{"formula": "Sn5S2Se8", "sg": "No. 12", "case": "two-dimensional (2D) nanosheet, 1 layer", "xc": "rev-vdW-DF2", "CBM depth below vacuum [eV]": 5.47}
{"formula": "TiRu2Ge", "sg": "No. 225", "case": "(110) surface, 10.6 Å film", "xc": "GGA-PBEsol", "DOS within ~0.2 eV of EF [states/eV per atom]": 0.489}
{"formula": "Ti5Pt5Ge3Si2", "sg": "R3m", "case": "Au substituting for Pt (site 2 of 5), 20% Au", "xc": "BLYP", "total spin magnetic moment of the cell [μ_B]": 0.916, "largest local magnetic moment (spin contribution) [μ_B]": 0.700}
{"formula": "Nb2Sn", "sg": "No. 139", "case": "neutral Nb vacancy (V(Nb)), 27-atom cell", "xc": "OFR2", "DOS within ~0.4 eV of EF [states/eV per atom]": 0.602}
{"formula": "CoPt2Cu2", "sg": "No. 160", "xc": "GGA-PBEsol", "bulk modulus K [GPa]": 225}
{"formula": "In2GeSTe2", "sg": "No. 107", "case": "(110) surface, 8.9 Å film", "xc": "r2SCAN+SOC", "remark": "doubtful: the cell's symmetry or starting geometry may have kept it from a lower structure", "E_vac − EF [eV]": 4.34}
{"formula": "monoclinic ZnAs2", "xc": "HSE", "theoretical widest band gap in the vicinity of the Fermi level [eV]": 0.901, "theoretical gap between the highest occupied and lowest unoccupied levels [eV]": 0.901, "experimental value": "band gap = 1.05 eV (monoclinic, exciton optical spectroscopy)"}
{"formula": "WMoCuAl9", "sg": "No. 149", "case": "substitutional Sn on the Al site (Sn(Al)) (site 4 of 4), 1 in 27", "xc": "optB88-vdW", "DOS within ~0.4 eV of EF [states/eV per atom]": 0.457}
{"formula": "Mg2PdO4", "sg": "Imma", "case": "Li substituting for Mg (6-fold site), 1 in 16", "xc": "PBE0", "theoretical widest band gap in the vicinity of the Fermi level [eV]": 1.868, "theoretical gap between the highest occupied and lowest unoccupied levels [eV]": 0.855, "total spin magnetic moment of the cell [μ_B]": 1, "largest local magnetic moment (spin contribution) [μ_B]": 0.200}
{"formula": "Ni3Cu7", "sg": "No. 12", "case": "(100) surface, 12.4 Å film", "xc": "r2SCAN+rVV10", "specific surface energy [J m-2]": 2.60}
{"formula": "Pt8PdCu2", "sg": "C2/m", "case": "(100) surface, 13.4 Å film", "xc": "r2SCAN+rVV10", "E_vac − EF [eV]": 5.19}
{"formula": "Mg4SnSb", "sg": "No. 123", "case": "(101) surface, 15.7 Å film", "xc": "BEEF-vdW", "E_vac − EF [eV]": 3.11}
{"formula": "Cs3KAu2P2", "sg": "No. 6", "xc": "HSE", "theoretical bandgap energy [eV]": 1.37}
{"formula": "Lu2Te3", "sg": "No. 70", "case": "(100) surface, 8.4 Å film", "xc": "SG4", "remark": "doubtful: it includes the strain energy of another functional's geometry", "specific surface energy [J m-2]": 0.72}
{"formula": "V2CoNi2Si4", "sg": "No. 107", "case": "(100) surface, 7.5 Å film", "xc": "MACE-MPA-0 (machine-learned potential)", "specific surface energy [J m-2]": 1.53}
{"formula": "CaSc2Zn9", "sg": "No. 12", "case": "neutral Zn antisite on the Sc site (Zn(Sc)), 36-atom cell", "xc": "r2SCAN+D3(BJ)-ATM", "DOS within ~0.4 eV of EF [states/eV per atom]": 0.443}
{"formula": "KNaEuNbO5", "sg": "No. 129", "xc": "HSEsol", "magnetic moment per atom [μB/atom]": 0.67}
{"formula": "MgFeRhPt", "sg": "F-43m", "xc": "GGA-PBEsol", "DOS within ~0.4 eV of EF [states/eV per atom]": 0.873, "spin polarization P close to the Fermi level [%]": -74.27, "largest local magnetic moment (spin contribution) [μ_B]": 3.243}
{"formula": "FrRb2Br3", "sg": "No. 164", "xc": "HSE", "theoretical bandgap energy [eV]": 5.17}
{"formula": "W3Si4", "sg": "No. 139", "xc": "GGA-PBEsol", "DOS within ~0.4 eV of EF [states/eV per atom]": 0.206}
{"formula": "Au2In", "sg": "No. 140", "case": "(101) surface, 6.8 Å film", "xc": "DFT-LDA", "remark": "doubtful: it includes the strain energy of another functional's geometry", "specific surface energy [J m-2]": 1.01}
{"formula": "La6Ge3I5", "sg": "No. 2", "case": "substitutional Te on the I site (Te(I)) (site 2 of 3), 1 in 10", "xc": "r2SCAN+D3(BJ)-ATM", "DOS within ~0.4 eV of EF [states/eV per atom]": 0.195}
{"formula": "Ti10FeSb5", "sg": "C2", "case": "neutral Sb vacancy (next to 2 Fe and 8 Ti), 32-atom cell, from the pure elements", "xc": "MACE-MPA-0 (machine-learned potential)", "defect formation enthalpy ΔHf [eV]": 2.88}
{"formula": "Pt7PdGe3Si5", "sg": "No. 6", "xc": "r²SCAN", "DOS within ~0.4 eV of EF [states/eV per atom]": 0.250}